DFT results

defect chalcopyrite cadmium aluminum selenide in No. 82, +2.4% biaxial strain in the (001) plane by PBEsol+D3(BJ) → calculated band gap 1.91 eV; vs measured: unstrained CdAl2Se4 (I-4): band gap 3.08 eV (13 K, optical energy gap)
trigonal In2Ga2Se3Te in No. 156, +0.75% shear strain between [1-100] and [0001] by r2SCAN+D3(BJ) → mean distance to the nearest neighbour 2.583 Å, shortest distance from Ga to its first shell of neighbours 2.438 Å, longest distance from Ga to its first shell of neighbours 2.636 Å
Zn8S5Se3 in P3m1 by HSE06@PBE → calculated smallest direct gap 2.499 eV
rhombohedral GaAlAsSb in No. 160 by PET-MAD-S 1.6+D3(BJ) (machine-learned potential) → volume 25.4 Å³ per atom
cubic MnGa4 in No. 229 by PBE → formation energy -0.19 eV per atom
monoclinic CsLuC2O6 in No. 15, +2% uniaxial strain along [100] by PBE (remark: doubtful) → hole mass (harmonic mean over directions) 2.977 m_e
rocksalt thulium arsenide by LDA → density of states within about 0.2 eV of the Fermi level 5.767 states/eV per atom, mean Fermi velocity 0.611 10⁵ m/s, spin polarisation near the Fermi level -93.95 %, largest spin moment on one atom 1.566 μB
tetragonal ZnLa2O4 in No. 139, +2.25% shear strain between [110] and [001] by PBEsol → electron effective mass 0.58 electron masses
tetragonal Sr3HfTi2O9 in No. 123, at 7.5 GPa by r²SCAN (remark: doubtful) → hole mass (harmonic mean over directions) 1.221 m_e
orthorhombic CuAlSiSe4 in No. 40 by PET-OMAD-S (machine-learned potential) → volume 22.5 Å³ per atom
orthorhombic HfSiO4 (hafnium orthosilicate) in No. 65 by revPBE → volume 10.5 Å³ per atom; vs measured: HfSiO4 (I41/amd): volume 10.73 Å³/atom (diffraction)
hexagonal ZrSiC2 in No. 186 by PBEsol → formation energy 0.00 eV per atom
In4AlP5 in R3m, on the lattice of In4AlAs5 by PBEsol0 → calculated band gap 1.53 eV; vs measured: Al0.2In0.8P (P63mc): band gap 1.8 eV (nanostructure, 300 K, broad cathodoluminescence peak assigned to the shell)
hexagonal K2Be2AsBi in No. 187 by PET-OMAD-S (machine-learned potential) → bulk modulus 33 GPa
trigonal ordered Sn0.2Si0.8C in No. 156 by GFN1-xTB (tight binding) → elastic constant C13 81.99 GPa, elastic constant C33 422.6 GPa, elastic constant C44 92.20 GPa
rhombohedral Fe2Co4ZnSi in No. 166 by PBEsol → magnetic moment 1.25 μB per atom
GaAlAs2 in C222 by GFN1-xTB (tight binding) → volume 22.8 Å³ per atom
orthorhombic Zn3Ge3As4F4 in No. 44 by SevenNet-l3i5 (machine-learned potential) (remark: doubtful: it relaxed to a cell whose proportions differ from the given one's by over 8%; without LO-TO splitting) → highest zone-center phonon 354 cm⁻¹
rhombohedral CrF3 (chromium trifluoride) in No. 167 by r²SCAN (remark: doubtful) → electron effective mass 1.89 electron masses
Na4Au2SbAs in Amm2, +1.5% biaxial strain in the (100) plane by GLLB-SC (remark: doubtful) → electron effective mass 0.24 electron masses
antifluorite magnesium germanide by AM05 → longitudinal speed of sound in a polycrystal 5.960 km/s, transverse speed of sound in a polycrystal 3.740 km/s, elastic Debye temperature 440.1 K; vs measured: Debye temperature 488 K
monoclinic MgZn2 in No. 15 by PBE → shortest distance from Zn to another atom 2.791 Å
trigonal HgMn3Te4 in No. 164, spins ferromagnetic by PBE → volume 26.2 Å³ per atom
Ge2Si in P3m1, +1.5% biaxial strain in the (0001) plane by rev-vdW-DF2 → volume 23.2 Å³ per atom
trigonal LaAlInN3 in No. 156 by PET-MAD-S 1.6 (machine-learned potential) → shear modulus (Hill average) 49.50 GPa, Young's modulus (Hill average) 134.8 GPa, elastic constant C11 238.1 GPa, elastic constant C12 141.5 GPa, elastic constant C13 91.76 GPa, elastic constant C33 337.4 GPa
monoclinic TaWMo2N2 in No. 11, +3% uniaxial strain along [100] by PBEsol → density of states within about 0.4 eV of the Fermi level 0.331 states/eV per atom, uniaxial stress, positive in tension 11.28 GPa
monoclinic ordered SnSe1.5S0.5 in No. 8 by SevenNet-l3i5+D3(BJ) (machine-learned potential) → volume 25.3 Å³ per atom
Sn2GeSe3 in P-3m1 by PBE → volume 25.9 Å³ per atom
monoclinic Sn4S2SeTe in No. 6 by GLLB-SC → calculated band gap 0.73 eV
hexagonal zinc telluride in No. 186 by PBE0@PBE → calculated smallest direct gap 2.661 eV; vs measured: ZnTe (P63mc): band gap 2.3 eV (nanostructure, micro-photoluminescence of single nanowires at room temperature)
monoclinic ordered MoS1.5Se0.5 in No. 12, -0.8% biaxial strain in the (100) plane by PBE+D3(BJ) (remark: doubtful) → electron effective mass 0.54 electron masses
Y2TaNbO8 in C2 by MACE-MPA-0 (machine-learned potential) → bulk modulus 142 GPa